Simulation summary

K₅CuSe₃ [P6̄2m], ε_biax = +0.75% in the (0001) plane by PBEsol → lattice constant a 8.704 Å, unit-cell parameter c 4.835 Å, ρ_calc 2.596 g/cc, mean nearest-neighbor separation 2.870 Å, distance from selenium to the closest atom in its first coordination shell 2.399 Å, first-shell Se bond distance (max.) 2.399 Å
YGaN2 [R-3m] by PBEsol → electron effective mass 0.41 m_0
Mn6FeNi7 [P4/mmm] by PBE → magnetization M 2.14 μB/atom
Ta₂NbVO₁₀ [Pm] by PBEsol (remark: doubtful) → mh* (harmonic average over directions) 3.077 m_0
Zr₂SSe₂Te [P3m1] by rev-vdW-DF2 → electronic density of states near the Fermi level (within about 0.4 eV) 0.476 states/eV per atom
MoSeTe, sheet, on the lattice of HfSeTe by r2SCAN (remark: doubtful) → WF 5.25 eV
WSSe [P-3m1] by LDA → calculated bandgap energy 0.65 eV; vs experimental value: WSSe (P3m1): optical gap 1.84 eV (film, 1 layer, photoluminescence band centre)
Cs4P2S5 [Cm] by PBEsol → E_f -0.91 eV atom⁻¹
Ba₂MgBr₆ [P3̄m1] by WC → E_f -2.18 eV atom⁻¹
wurtzite cadmium monosulfide by PBE → average volume per atom 26.2 Å^3/atom; vs experimental value: volume 25.12 Å³/atom (diffraction)
MgZn2S3 [Pmn21], on the lattice of MgCd2S3 by PBEsol → calculated Eg (direct) 1.655 eV
Rb4GaVF12 [P-3m1], -3% uniaxial strain along [0001] by PBE (remark: doubtful) → mh* (harmonic average over directions) 6.604 m_0
ScNbO4 [P-4m2] by SevenNet-0 (machine-learned potential) → average volume per atom 10.7 Å^3/atom
Ca₃PCl₃ [Pm3̄m] by LDA → electron effective mass 0.45 m_0
Au5Ag2 [R-3m] by EAM (force field) → lowest optical phonon frequency at Γ (imaginary shown as negative) 23.72 1/cm
ordered W₀.₅Mo₀.₅S₂ [P6̄m2], ε_biax = -3% in the (0001) plane by GFN1-xTB (tight binding) (remark: doubtful: it relaxed to a cell whose proportions differ from the given one's by over 8%) → total energy per atom referenced to zero strain 22.04 meV per atom, average of the two in-plane principal stresses (tension taken as positive) -7.164 GPa
YScNb₂O₈ [P2] by GLLB-SC → calculated Eg (direct) 6.054 eV
MgCdZnO3 [P3m1], -1% biaxial strain in the (11-20) plane by LDA → electron effective mass 0.21 m_0
Zn3CdF8 [Pm-3m] by PW91 → calculated Eg (direct) 3.134 eV
WZ indium monophosphide by GW (G0W0@PBE) → calculated Eg (direct) 0.961 eV; vs experimental value: InP (P63mc): band gap 1.42 eV (nanostructure, 300 K, photoluminescence)
Os [P63/mmc], +2.25% biaxial strain in the (0001) plane by PET-OMat-S (machine-learned potential) → average volume per atom 14.8 Å^3/atom; vs experimental value: unstrained Os (P63/mmc): volume 13.99 Å³/atom (diffraction)
CoCu [P6̄m2], uniaxial strain ε = -1% along [112̄0] by CHGNet 0.3.0 (machine-learned potential) → average volume per atom 11.4 Å^3/atom
Ta₂Al₃C₄ [P6₃/mmc] by PBEsol → electronic density of states near the Fermi level (within about 0.4 eV) 0.135 states/eV per atom
SnC₂SiO₈ [Immm] by MACE-MPA-0 (machine-learned potential) (remark: doubtful: it relaxed to a cell whose proportions differ from the given one's by over 8%) → E_f -1.14 eV atom⁻¹
HfPbO₄ [P4̄m2], pressure: 5 GPa by GLLB-SC → calculated bandgap energy 1.72 eV
PbBi₂Te₄, two-dimensional (2D) nanosheet by HSE06@PBE → E_vac − E_VBM 5.46 eV
As2S3 [C2/m], on the lattice of As2Se3 by PBE+D3(BJ) → calculated bandgap energy 0.62 eV; vs experimental value: unstrained As2S3 (amorphous): optical gap 2.32 eV (Tauc plot)
GaAlSb2 [P3m1] by LDA → calculated bandgap energy 0.16 eV
TaSiCSn [Pmm2] by PBEsol → ρ_calc 8.525 g/cc, mean nearest-neighbor separation 2.131 Å, lattice constant a 2.957 Å, cell parameter along the b axis 3.064 Å, unit-cell parameter c 7.305 Å, average nearest-neighbor distance at the 4-coordinate Ta site 2.787 Å
beta-molybdenum monoboride by vdW-DF-C09 → electronic density of states near the Fermi level (within about 0.2 eV) 0.439 states/eV per atom, average Fermi velocity 5.821 10⁵ m/s
Mg₁₄InSb [P6̄m2] by PBE (remark: doubtful: the k-mesh, or the interpolation on it, may be too coarse) → mean nearest-neighbor separation 3.147 Å, lattice constant a 6.444 Å, unit-cell parameter c 10.22 Å
TiHfCN [P4/mmm] by PBE → average volume per atom 11.0 Å^3/atom